When Ba2ThS6 (P42/nmc) is measured, the band gap is 2.46 eV (optical measurement). With GW (G0W0@r²SCAN), we obtain for tetragonal barium thorium sulfide Ba2ThS6 (space group P4_2/nmc) a calculated band gap E_g of 2.94 eV. With HSE06, we obtain for C10H10LiNO3 (space group C2) a calculated band gap E_g of 2.97 eV. Calculations on MnInAlTe4 (space group I-4) with HSE06 yield a calculated band gap E_g of 1.95 eV. With HSE06, we obtain for tetragonal NiPt3 intermetallic (space group I4/mmm) a calculated band gap E_g of 0.00 eV. Calculations on tetragonal gold indium chloride AuInCl4 (space group I-4) with HSE06 yield a calculated band gap E_g of 2.97 eV. Calculations on Mg2VO3 (space group P-3m1) with GW (G0W0@r²SCAN) yield a calculated band gap E_g of 2.92 eV. With r2SCAN, we obtain for monoclinic titanium tungsten silicide Ti2W3Si4 (space group P2_1/c) a calculated band gap E_g of 0.00 eV. With HSE06, we obtain for rhombohedral PdGeF6 (space group R-3) a calculated band gap E_g of 4.33 eV. Calculations on monoclinic strontium iron plutonium oxide SrFePuO5 (space group C2/c) with r²SCAN+U yield a calculated band gap E_g of 1.17 eV. Calculations on orthorhombic rubidium copper bromide RbCu4Br7 (space group Pmn2_1) with HSE06 yield a calculated band gap E_g of 0.08 eV. Calculations on monoclinic SrMn2PN2 (space group P2_1) with r2SCAN yield a calculated band gap E_g of 0.00 eV. Calculations on monoclinic potassium lead scandium oxide K2PbSc2O6 (space group C2/m) with HSE06 yield a calculated band gap E_g of 3.84 eV. Calculations on rhombohedral strontium nickel rhodium oxide Sr3NiRhO6 (space group R-3c) with HSE06 yield a calculated band gap E_g of 1.43 eV. With HSE06, we obtain for orthorhombic calcium lutetium oxide CaLu2O4 (space group Cmcm) a calculated band gap E_g of 4.76 eV. Calculations on monoclinic Rb2Cr2O7 (space group P2_1/c) with HSE06 yield a calculated band gap E_g of 4.35 eV. Calculations on Li2S2 (space group P42/mnm) with HSE06 yield a calculated band gap E_g of 2.84 eV.